Simulation summary

r2SCAN predicts that Ag₂Cu₄Pt [Imm2] (+3.6% [100] uniaxial strain) has a computed band gap of 0.0 eV.

r2SCAN+D3(BJ) gives C₆H₄BCl₃N₂Se [C2/m] a mean electron mass of 2.81 m_e.

SOGGA gives manganese(II) hexafluorotitanate [Fm3̄m] a volume of 15 Å³/atom.

vdW-DF2 predicts that Hf2Ni6B [Fm-3m] has an energy of formation of -0.4 eV/atom.

MACE-MPA-0 (machine-learned potential) gives SrB₂PbS₆ [R3̄] an elastic constant C44 of 11.58 GPa, a Poisson's ratio (Hill average) of 0.369, a longitudinal speed of sound in a polycrystal of 3.669 km/s, a transverse speed of sound in a polycrystal of 1.673 km/s and an elastic Debye temperature of 193.4 K.

MACE-MPA-0 (machine-learned potential) gives Mg₂Ni₂Al [Immm] a bulk modulus of 81 GPa.

WC predicts that PbGe₂SSe₂ [Imm2] has a computed band gap of 0.2 eV.

r2SCAN gives BaCdPCl [R3m] a volume of 30 Å³/atom.

PBEsol gives CsScSe₂ [C2/c] a volume of 37 Å³/atom.

rVV10 gives Cu₂RhCo₄Ni [P4/mmm] a longitudinal speed of sound in a polycrystal of 5.510 km/s, a transverse speed of sound in a polycrystal of 2.768 km/s and an elastic Debye temperature of 404.9 K.

PBEsol gives PuIn₂ [P6/mmm] (remark: not the ground state) a volume of 24 Å³/atom.

HSE06+D3(BJ) gives ordered Sb₂SSe₁.₅Te₀.₅ [Pm] a computed smallest direct gap of 0.534 eV and a median energy of the optical transitions of 2.491 eV.

PBEsol+SOC gives Pu₄CeCo₃ [I4/mcm] a density of states within about 0.4 eV of the Fermi level of 2.851 states/eV per atom, a largest spin moment on one atom of 4.396 μB and a largest orbital moment on one atom, in size of 1.954 μB.

G0W0+BSE predicts that coesite (silicon dioxide) (+0.8% equibiaxial strain in (010)) has a refractive index at 589 nm with excitons of 1.598. When unstrained SiO2 (coesite, C2/c) is measured, the refractive index is 1.59 (at 589 nm, mean index).

PBEsol gives 8H-zinc(II) sulfide a volume of 19 Å³/atom. As measured, it has a volume of 19.71 Å³/atom (8-layer polytype, diffraction).

r2SCAN predicts that Rb₂PdF₃I [Amm2] has a computed smallest direct gap of 0.954 eV.